Compound  Symmetry  Case  Functional  V/N [A^3/atom]  lab value
AuAgCd2  Fm-3m, No. 225  -  PBE  19.4  volume = 18.35 Å³/atom (diffraction)
Hf3CN2  P-3m1, No. 164  +1.6% biaxial strain in the (0001) plane  PBE  12.3  -
La2ScAlO6  P4/mmm  -  PBE  12.2  -
MgAg2In  Fm-3m, No. 225  -  r2SCAN  18.7  -
PtPd3SiGe3  Pm  +2% biaxial strain in the (001) plane  PET-MAD-S 1.6 (machine-learned potential)  16.2  -
cubic LaFeO3  Pm-3m, No. 221  at 4 GPa  CHGNet 0.3.0 (machine-learned potential)  12.1  LaFeO3 (Pnma) at ambient pressure: volume = 12.14 Å³/atom (275 K, diffraction)
NiSi  Pmmn  -  r2SCAN  11.3  NiSi (Pnma): volume = 12.15 Å³/atom (diffraction)
Ni2InSb  Pmn21  +1.5% uniaxial strain along [010]  PBE  17.0  -
wurtz-stannite Li2CdSnS4  -  -  SevenNet-0 (machine-learned potential)  23.5  volume = 22.48 Å³/atom (296 K, diffraction)
CsCl-type RbBr  -  -  PBEsol  34.1  RbBr (Fm-3m): volume = 40.65 Å³/atom (diffraction)
YZr2Ni3Al3  Ima2, No. 46  -  PET-OMat-S (machine-learned potential)  16.7  -
PAsO4  Pnma, No. 62  -2.4% biaxial strain in the (001) plane  MACE-MPA-0+D3(BJ) (machine-learned potential)  12.7  unstrained PAsO4 (Pnma): volume = 12.71 Å³/atom (diffraction)
CoNi2Ge6  P-3m1  -  PBE  15.6  -
GeSi5C5Sn  R3, No. 146  -  PBEsol  12.9  -
Hf3S3Te2Se  P31m, No. 157  -  PBE+D3(BJ)  24.6  -
hexagonal FeTe  P6_3/mmc, No. 194  +0.5% uniaxial strain along [0001]  MACE-MPA-0 (machine-learned potential)  18.5  unstrained FeTe (P63/mmc): volume = 17.67 Å³/atom (diffraction)